DFT-PBEsol predicts that rhombohedral Ni7Y2 has a net spin moment of 0.1 μB/atom. In experiments on it, the net moment is 0.0622 μB/atom.

MS1 gives the point defect Li_i⁰ in Pt3ZrS2Se6 in #156 (36-site supercell) a density of states N(E) averaged over approximately E_F ± 0.4 eV of 0.256 states/eV per atom.

vdW-DF3-opt1 predicts that the (100) surface of TaNi5 in Cmmm (3.6 Å film) (remark: doubtful: it includes the strain energy of another functional's geometry) has a surface energy σ of 2.8 J/m2.

SCAN predicts that the point defect V_Ir⁰ in MgScIrPt intermetallic in #99 (32-site supercell) has a density of states N(E) averaged over approximately E_F ± 0.4 eV of 0.286 states/eV per atom.

DFT-r2SCAN predicts that the point defect V_Ca⁰ in a sheet of calcium manganese chloride (CaMnCl6) (32-site supercell) (remark: doubtful: the cell isn't fully relaxed) has a calculated maximum bandgap in the neighbourhood of the Fermi energy of 0.748 eV and a calculated energy separation between the highest filled and lowest empty states of 0.748 eV.

DFT-r2SCAN gives the point defect Pb_Sb (5-fold site) in lanthanum zirconium rhodium antimonide (La2ZrRh4Sb3) in #115 (1 of 9 replaced) a unit cell dimension a of 4.413 Å, a unit cell dimension c of 11.20 Å, an average distance from the dopant site to its 5 nearest neighbors of 2.716 Å and a lattice volume change on a per-atom basis of 0.624 %.

DFT-HSE06 predicts that the point defect Si_Ga (4-fold site) in AlGa4N3P2 in #5 (1 of 12 replaced) has a calculated maximum bandgap in the neighbourhood of the Fermi energy of 2.303 eV and a calculated energy separation between the highest filled and lowest empty states of 0.000 eV.

DFT-HSE06 predicts that francium palladium hydride (Fr2PdH6) in #225 has a unit cell dimension a of 9.191 Å.